First-principles data

According to DFT (PBEsol), trigonal Ga3P2Sb (P3m1) has a G_Hill of 38.84 GPa, a VRH Young's modulus of 98.03 GPa, a second-order elastic constant C11 of 123.2 GPa, a second-order elastic constant C12 of 46.41 GPa, a second-order elastic constant C13 of 33.61 GPa and a second-order elastic constant C33 of 144.6 GPa.

At the MACE-MPA-0 (machine-learned potential) level, hexagonal lead(II) sulfide (P63/mmc) shows a G_Hill of 21.56 GPa, a VRH Young's modulus of 56.22 GPa, an E − E_rocksalt of 55.50 meV/atom, a Poisson's ratio (Voigt–Reuss–Hill average) of 0.303, a polycrystalline P-wave velocity of 3.257 km/s and a transverse sound velocity v_t of the polycrystalline aggregate of 1.730 km/s. Experimentally, PbS (Fm-3m) has a shear modulus of 27.9 GPa (isotropic average of measured elastic constants), a Poisson's ratio of 0.27 (polycrystal, PECS sintered) and a longitudinal speed of sound of 3450 m/s (300 K, ultrasonic pulse-echo). Experimentally, PbS (NaCl type, Fm-3m) has a transverse speed of sound of 1910 m/s. Experimentally, PbS (cubic, Fm-3m) has a Young's modulus of 84 GPa (293 K, polycrystal average from single-crystal data).